DFT results

[GGA-PBEsol] TiRuIrAl (P4mm), -1% uniaxial strain along [110]: energy relative to the unstrained structure = 1.655 meV/atom, σ (uniaxial, tension positive) = -3.438 GPa
[DFT-LDA] nickel oxide (NiO), sheet: mean nearest-neighbour distance = 1.848 angstrom, separation of the outermost nuclei along the surface normal = 0.730 angstrom, a-axis length = 3.623 angstrom, average nearest-neighbor distance at the 4-coordinate Ni site = 1.848 angstrom
[PET-OMAD-S (machine-learned potential)] orthorhombic HgCs2GeCl6 (Amm2): cell volume per atom = 29.3 Å³/atom
[r²SCAN] LuYO3 (P3m1): calculated energy band gap = 4.77 eV
[PBE+D3] rock-salt LuSe (Fm-3m): near-Fermi-level density of states (DOS, window half-width ≈ 0.2 eV) = 0.469 states/eV per atom, average Fermi velocity = 8.705 10⁵ m/s
[GFN1-xTB (tight binding)] Sn4Si (R-3m): cell volume per atom = 31.4 Å³/atom
[DFT-LDA] WTaTe4, sheet: near-Fermi-level density of states (DOS, window half-width ≈ 0.2 eV) = 0.708 states/eV per atom
[PET-MAD-S 1.6 (machine-learned potential)] orthorhombic PtCs2Cl3F3 (Fmm2): heat of formation = -1.95 eV/atom
[PET-OMAD-S (machine-learned potential)] C40 tantalum disilicide (P6222): Hill-averaged shear modulus GH = 127.2 GPa, modulus of elasticity (Hill average) = 308.6 GPa, E − E(MoSi2-type) = -92.01 meV/atom, Poisson's ratio from the Hill-averaged bulk and shear moduli = 0.213, polycrystalline longitudinal sound velocity = 6.167 km/s, S-wave velocity of the polycrystalline material = 3.724 km/s; vs measured: shear modulus 151 GPa (295 K, resonant ultrasound spectroscopy), Young's modulus 357 GPa, Poisson's ratio 0.19 (295 K, resonant ultrasound spectroscopy)
[WC] rhombohedral ZrAl2CaO6 (R32), at 1.5 GPa: hole effective mass (harmonic mean over directions) = 0.965 mₑ
[GGA-PBE] monoclinic ZnCdO2 (Cm), -2% biaxial strain in the (001) plane: a-axis length = 12.39 angstrom, b-axis length = 3.375 angstrom, lattice constant c = 8.462 angstrom, theoretical density = 6.079 g/cm3, mean nearest-neighbour distance = 2.061 angstrom, smallest first-neighbour distance of cadmium = 2.162 angstrom
[DFT-LDA] anatase hafnium oxide: total energy with respect to the P21/c structure = 72.97 meV/atom
[PET-OMAD-S+D3(BJ) (machine-learned potential)] orthorhombic TiZrN2Br2 (Pmm2): cell volume per atom = 18.6 Å³/atom
[HSEsol] cubic ZnMg3O4 (Pm-3m), +2.25% shear strain between [001] and [110]: calculated energy band gap = 4.09 eV
[HSE06@PBE] orthorhombic AlGaAs2 (Pmn21): calculated Eg (direct) = 1.746 eV
[r²SCAN] monoclinic KCsGe2Br6 (Pm), on the lattice of CsRbGe2Br6 (remark: doubtful): hole effective mass (harmonic mean over directions) = 2.613 mₑ
[GGA-PBEsol] NiRuCl6, sheet, +1% biaxial strain in its plane (remark: without LO-TO splitting): maximum zone-center phonon frequency (no LO-TO splitting) = 329 1/cm
[GGA-PBE] BiGaN2 (P3m1): theoretical density = 7.732 g/cm3, mean nearest-neighbour distance = 2.079 angstrom, a-axis length = 3.366 angstrom, lattice constant c = 6.714 angstrom, average nearest-neighbor distance at the 4-coordinate Bi site = 2.468 angstrom
[LDA (VWN)] hexagonal NbTlSe2Te2 (P-6m2): calculated energy band gap = 0.00 eV
[r²SCAN] Hg6S2Se3Te (P3m1): cell volume per atom = 29.4 Å³/atom
[GGA-PBE] orthorhombic WTiSi4 (Amm2): near-Fermi-level density of states (DOS, window half-width ≈ 0.2 eV) = 0.537 states/eV per atom
[GGA-PBE] In2AlP2As (P3m1): electron band mass = 0.07 mₑ
[MEAM (force field)] Pt (Im-3m): cell volume per atom = 14.7 Å³/atom; vs measured: Pt (Fm-3m): volume 15.09 Å³/atom (diffraction)
[PET-OMat-S (machine-learned potential)] cubic Zn3Cd3P4 (P-43m): heat of formation = 0.07 eV/atom